Calculated properties

Crystal  Symmetry  Case  experiment  Theory  Remark  Result
NiCoMo₂Si₂  No. 160  -  -  HSE  doubtful: it includes the strain energy of another functional's geometry  formation enthalpy 0.07 eV atom⁻¹
CuBa₂LiP₂(11-20)  No. 187  4.3 Å film  -  HLE16  -  theoretical band gap 1.21 eV
VMnGa  I4mm  -  -  MACE-MPA-0 (machine-learned potential)  -  frequency of the lowest Γ-point optical mode (negative values denote imaginary frequencies) 133.0 cm^-1
Pt2Si  P31m  -  -  GGA-PBEsol  -  electronic DOS in a window of about ±0.4 eV centered on the Fermi energy 0.218 states/eV per atom
Cr₂NbSe₆  No. 12  two-dimensional (2D) nanosheet, 1 layer  -  r2SCAN+rVV10  -  cleavage energy 0.40 J m⁻²
In₂AsSb(100)  No. 129  8.5 Å film  -  r²SCAN  doubtful  electronic DOS in a window of about ±0.2 eV centered on the Fermi energy 0.334 states/eV per atom
La9ScSn2  P4/mmm  In substituting for Sn, 1 in 4  -  r²SCAN  -  electronic DOS in a window of about ±0.4 eV centered on the Fermi energy 1.270 states/eV per atom
MoWCr₂N₄  No. 187  -  -  HSE  doubtful: it includes the strain energy of another functional's geometry  formation enthalpy -0.18 eV atom⁻¹
2H-cadmium(II) iodide  No. 164  two-dimensional (2D) nanosheet, 2 layers  -  LDA  -  electron affinity 3.99 eV
RhTi₇  No. 71  -  -  BEEF-vdW  doubtful: it includes the strain energy of another functional's geometry  formation enthalpy -0.19 eV atom⁻¹
MoNb₂CN₂  No. 156  neutral carbon vacancy (V_{C}), 24-atom cell  -  TM  -  electronic DOS in a window of about ±0.4 eV centered on the Fermi energy 0.384 states/eV per atom
Au₃Co₂Hf₃  No. 189  -  -  GGA-PBEsol  -  electronic DOS in a window of about ±0.2 eV centered on the Fermi energy 0.598 states/eV per atom; VRH shear modulus G 73.10 GPa; modulus of elasticity (Hill average) 192.3 GPa; elastic constant C11 291.5 GPa; elastic constant C12 123.8 GPa; elastic constant C13 129.0 GPa
Mg4SeTe3  R3m  (11-20) surface, 4.5 Å film  -  PBEsol+D3(BJ)  -  theoretical band gap 3.15 eV
wurtzite-derived Mg₂PN₃  -  -  band gap 5.0 eV (powder, diffuse reflectance)  HSE  -  theoretical largest Eg near the Fermi energy 5.082 eV; theoretical energy gap between occupied and unoccupied states 5.082 eV
BiSnAuPd  No. 156  -  -  BLYP  -  electronic DOS in a window of about ±0.2 eV centered on the Fermi energy 0.415 states/eV per atom; ⟨vF⟩ 9.166 10⁵ m/s
Al₃BN₂P₂  No. 156  neutral phosphorus vacancy (V_{P}) (3-fold site), 32-atom cell, from the pure elements  -  PET-OMAD-S (machine-learned potential)  -  defect formation enthalpy ΔHf 4.47 eV
Mo₄W₂Ta₂Ti(001)  No. 12  13.4 Å film  -  r2SCAN+SOC  doubtful: it includes the strain energy of another functional's geometry  γ_surf 2.90 J m⁻²
CdAg₂SiS₃Te  No. 8  -  -  r2SCANh  -  theoretical largest Eg near the Fermi energy 1.563 eV; theoretical energy gap between occupied and unoccupied states 1.563 eV
Co5Pd2Ni  R3m  Cu substituting for Co (site 4 of 5), 20% Cu  -  GGA-PBEsol  -  maximum local spin moment 1.771 μ_B
VCu2  P6/mmm  (10-10) surface, 14.3 Å film  -  HSE  doubtful  E_vac − EF 5.03 eV
dreyerite (bismuth orthovanadate)  -  lithium dopant on a vanadium site (Li_{V}), 12.5% Li  -  GGA-PBEsol  -  net μ_spin per cell 2 μ_B; maximum local spin moment 0.293 μ_B
MoTi₂Sb  No. 123  -  -  HSE  doubtful: it includes the strain energy of another functional's geometry  formation enthalpy -0.40 eV atom⁻¹
ReLaK₂N₄(100)  No. 82  15.2 Å film  -  r2SCAN+SOC  doubtful: it includes the strain energy of another functional's geometry  γ_surf 0.27 J m⁻²
Co₃RhMn₄  No. 139  neutral cobalt vacancy (V_{Co}) (site 1 of 2), 32-atom cell, from the pure elements  -  GGA-PBEsol  -  defect formation enthalpy ΔHf 2.07 eV